Computed values

Compound & Space group & Method & Remark & net magnetic moment μ [μB/atom] & expt. \\
\hline
LiB$_3$O$_5$ & Cmc2$_1$ & r²SCAN & - & 0.00 & - \\
RaLa2U2O10 & R-3m & r²SCAN & - & 0.00 & - \\
NiTeO3·H2O & Cc & r²SCAN+U & - & 0.00 & - \\
CsYMgTeSe$_2$ & Cmcm & r²SCAN+rVV10 & - & 0.00 & - \\
herbertsmithite (Cu$_3$Zn(OH)$_6$Cl$_2$) & - & r²SCAN+rVV10 & the magnetic order is undecided & 0.00 & - \\
CsNi$_2$Se$_3$ & R$\bar{3}$m & r²SCAN+rVV10 & - & 0.00 & - \\
Co$_2$Mn$_3$F$_{10}$ & C2/m & PBE+U & the magnetic order is undecided & 0.60 & - \\
Mg$_3$Ag$_8$Ga$_5$ & Pm$\bar{3}$m & r²SCAN & - & 0.00 & - \\
Tl4SiS4 & Cc & PBE & - & 0.00 & - \\
LiVCl$_3$ & P6$_3$22 & HSE06 & - & 0.00 & - \\
EuCuSF & P4/nmm & r²SCAN & the magnetic order is undecided & 1.75 & - \\
CsZn3ScSe5 & R3m & r²SCAN & - & 0.00 & - \\
Li$_2$S & P6$_3$/mmc & r²SCAN & - & 0.00 & - \\
NaFeO2 & I-4 & r²SCAN+U & - & 0.14 & NaFeO2 (R-3m): saturation moment per atom 1.25 μB (in a saturating field, pulsed-field magnetization to 25 T) \\
wurtzite GaAs & P63mc & r²SCAN+rVV10 & - & 0.00 & - \\
PbSO$_4$ & I4$_1$/a & PBE & - & 0.00 & - \\